{"compound": "(010) ordered W0.6Mo0.4 surface", "space_group": "Fmmm", "system": "4.4 Å slab", "method": "RPBE", "density of states within about 0.2 eV of the Fermi level [states/eV per atom]": 1.039}
{"compound": "S2 Se2 Te1 Zn5", "space_group": "R3m", "method": "GGA-PBEsol", "hole mass (harmonic mean over directions) [m_e]": 0.251}
{"compound": "Al1 As2 Ga3 P2", "space_group": "R3m", "method": "r2SCAN+rVV10", "volume [Å³/atom]": 21.3}
{"compound": "MgCdZn2O4", "space_group": "Amm2", "system": "(010) surface, 11.8 Å film", "method": "GGA-PBEsol", "surface energy [J/m2]": 2.40}
{"compound": "molybdenum trioxide-II", "space_group": "P2_1/m", "system": "N on the O site (site 2 of 3), 1 out of 24", "method": "r2SCAN+rVV10", "net spin moment of the cell [μB]": 1, "largest spin moment on one atom [μB]": 0.619}
{"compound": "MnFe", "space_group": "P4/mmm", "system": "(110) surface, 8.6 Å film", "method": "MEAM (force field)", "surface energy [J/m2]": 1.94}
{"compound": "titanium disulfide (TiS2)", "space_group": "P-3m1", "system": "sheet, number of layers: 3", "method": "DFT-LDA", "cleavage energy [J/m2]": 0.39}
{"compound": "TiTaMo2Si8", "space_group": "C222", "system": "Ga substituting for Si (next to 3 Mo, 5 Si, 1 Ta and 1 Ti), 6.25% Ga", "method": "optB88-vdW", "density of states within about 0.4 eV of the Fermi level [states/eV per atom]": 0.368}
{"compound": "S1 Se1 W1", "space_group": "P-3m1", "system": "sheet, 1 layer thick", "method": "DFT-LDA", "remark": "doubtful", "electron affinity [eV]": 4.33}
{"compound": "ordered TiSi0.5Ge0.5", "space_group": "Pm", "method": "r²SCAN", "density of states within about 0.4 eV of the Fermi level [states/eV per atom]": 0.518}
{"compound": "C1 Li1", "space_group": "Immm", "system": "N on the C site, 1 out of 16", "method": "GGA-PBE", "remark": "doubtful: it includes the strain energy of another functional's geometry", "substitution energy [eV]": -0.30}
{"compound": "(100) Al1 Cu1 surface", "space_group": "C2/m", "system": "4.3 Å slab", "method": "DFT-LDA", "work function [eV]": 4.64}
{"compound": "(11-20) ordered Mg0.5Zn0.5O surface", "space_group": "P3m1", "system": "9.8 Å slab", "method": "HSE06@PBE", "ionization energy [eV]": 7.22}
{"compound": "Al1 As2 Ga2 In1 N2", "space_group": "Pmm2", "system": "Hg on the Ga site (site 1 of 4), x_Hg = 12.5%", "method": "PBE+D3", "density of states within about 0.4 eV of the Fermi level [states/eV per atom]": 0.173}
{"compound": "CdZnTe2", "space_group": "P-4m2", "system": "neutral Zn-on-Te antisite, 32-atom cell, from the pure elements", "method": "r2SCAN+SOC", "remark": "doubtful: it includes the strain energy of another functional's geometry", "formation energy [eV]": 3.18}
{"compound": "ordered Al0.25Ga0.75N", "space_group": "P3m1", "system": "neutral missing Ga atom (site 2 of 3), 32-atom host supercell", "method": "PBEsol0", "remark": "doubtful: the moment doesn't fit the electron count, so bands are partly filled on this k-mesh", "calculated widest gap near the Fermi level [eV]": 1.940, "calculated gap between filled and empty levels [eV]": 0.000, "net spin moment of the cell [μB]": 1.5, "largest spin moment on one atom [μB]": 0.588, "measured": "Al0.25Ga0.75N (alloy, P63mc): band gap = 3.95 eV (film, 106 nm, 300 K, spectroscopic ellipsometry)"}